Computed values

Compound  Symmetry  System  Functional  Volume per atom [Å³ per atom]  experimental value
AlB4N5  I-4  -  DFT (r2SCAN)  7  -
HgTe  F-43m  +1.5% biaxial strain in the (110) plane  DFT-PBEsol  35  unstrained HgTe (F-43m): volume = 33.70 Å³/atom (diffraction)
AgAuSn8  C222  -  r²SCAN+SOC  26  -
MgSc2Pd3  P4/mmm  +2.4% [110] uniaxial strain  DFT (r2SCAN)  17  -
methane  C2/c  8 GPa  DFT (LDA)  5  -
In2BP3  I-4m2  -  PET-OMat-S (machine-learned potential)  21  -
zinc selenide  R3m  (0001) in-plane biaxial strain of -1%  DFT-PBEsol  22  unstrained ZnSe (F-43m): volume = 22.55 Å³/atom (diffraction)
LaFeC  P4/nmm  -  HSEsol  17  -
SnMo2S5Se  Cm  (001) in-plane biaxial strain of -1%  rVV10  21  -
TaTiW6  Cmmm  -  DFT (r2SCAN)  16  -
K2Ag2TiS4  C222  -  DFT (LDA)  23  -
Ti2TaW3  P3m1  -  DFT (r2SCAN)  16  -
ordered Hf0.5Zr0.5O2  I-4m2  (001) in-plane biaxial strain of +0.75%  DFT (r2SCAN)  14  -
HfZr2SiC4  P3m1  (11-20) in-plane biaxial strain of -0.75%  DFT-PBEsol  14  -
TaCu5Al4  P4/mmm  -  PET-OMat-S (machine-learned potential)  13  -
LiCu3  Pm-3m  -  TM  11  -
ordered Hf0.2Zr0.8  Immm  (010) in-plane biaxial strain of +2%  TM  23  -
Rb2PbCd2Se4  C2/m  -  r²SCAN+rVV10  31  -
TaNi2Si3  P-4m2  -  vdW-DF3-opt2  14  -
calcium peroxide  Pna21  (001) in-plane biaxial strain of -1%  DFT (r2SCAN)  12  -
MgCdSeTe  R3m  -  DFT-PBEsol  30  -
Ti4ZnInO2  P-6m2  (10-10) in-plane biaxial strain of +1.2%  DFT (r2SCAN)  14  -
ordered Ge0.125Si0.875  R3  -  GFN1-xTB (tight binding)  20  -
zinc-blende gallium nitride  F-43m  (110) in-plane biaxial strain of -2%  PET-MAD-S 1.6 (machine-learned potential)  11  unstrained GaN (P63mc): volume = 11.52 Å³/atom (diffraction)
KLi2AsS4  I-42m  -  PET-MAD-S 1.6 (machine-learned potential)  22  -
L12 TiPd3  -  (111) in-plane biaxial strain of -0.75%  hybrid DFT (HSE06)  15  unstrained TiPd3 (Pm-3m): volume = 13.94 Å³/atom (diffraction)
Sr2LuAsO6  C2/m  -  DFT-PBEsol  13  -
Be3CdZn3Te7  R3m  -  PET-OMAD-S (machine-learned potential)  26  -
TaNbGe  Fmmm  -  mBEEF  16  -
TaAu5  C2/m  (001) in-plane biaxial strain of +1.5%  DFT (LDA)  17  -
AuBO2  Fmmm  -  HSE12s  14  -
Ca2CdTe3  P-3m1  -  DFT (LDA)  29  -